First-principles data

Q: What does RPBE+D3 give for zinc blende lithium bromide?
A: The computed bandgap is 5.32 eV.
In the lab, LiBr (Fm-3m) shows a band gap of 7.9 eV.

Task: estimate the GW (G0W0 from PBE) result for trigonal AsHfI (space group P3m1, #156) (+2% biaxial strain in the (0001) plane, other dimensions held) (remark: doubtful: the step to a band edge, which was taken from another method's bands, may not hold here).
Answer: computed bandgap 1.88 eV

Q: What does HSE06@PBE give for rhombohedral Al2GaO6Y (space group R32, #155)?
A: The computed bandgap is 4.39 eV.

Task: estimate the HSE06@PBE result for monoclinic Al2GeO7Si (space group Cm, #8) (+1% biaxial strain in the (001) plane).
Answer: computed bandgap 5.31 eV

Q: What does HSE06@PBE give for orthorhombic ordered Cd0.25Zn0.75O (space group Amm2, #38)?
A: The computed bandgap is 1.75 eV.
Experimentally, Cd0.25Zn0.75O (alloy, P63mc) has a band gap of 2.46 eV (film, near-band-edge luminescence).

Q: What does DFT-PBEsol give for MnNi4Co5 (space group P3m1) (-1.5% uniaxial strain along [1-100])?
A: The computed bandgap is 0.00 eV.

Q: What does DFT-PBEsol give for Ti2HfCN2 (space group P3m1) (+1.2% biaxial strain in the (0001) plane)?
A: The computed bandgap is 0.00 eV.

Q: What does GW (G0W0 from PBEsol) give for monoclinic Cu2GaInO4 (space group P2/m, #10) (-3% uniaxial strain along [100])?
A: The computed bandgap is 1.84 eV.